Simulation summary

We ran G0W0@PBE on InKSe₂ in C2/c (on the r2SCAN+rVV10 structure) and found that its computed energy gap is 2.9 eV. As measured, InKSe2 (C2/c) has an optical gap of 2.71 eV (at an unstated temperature, from a Tauc plot of absorption, on a film).
When Na2Ga2GeS6 in Fdd2 (on the r2SCAN structure) is calculated with HSE06 with spin-orbit coupling, the computed energy gap is 3.9 eV. In the lab, Na2Ga2GeS6 (Fdd2) shows a band gap of 3.29 eV (orthorhombic).
When InNd₄S₉Sb in P4₃2₁2 (on the r2SCAN structure) is calculated with LAK (remark: 4f levels left out), the computed energy gap is 2.9 eV. When InNd4S9Sb (tetragonal) is measured, the band gap is 2.12 eV.
When Ga₄GePb₄S₁₂ in P4̄2₁c is calculated with HSE06+D3, the computed energy gap is 3.0 eV. In experiments on Ga4GePb4S12 (P-421c), the band gap is 2.35 eV (optical spectrum).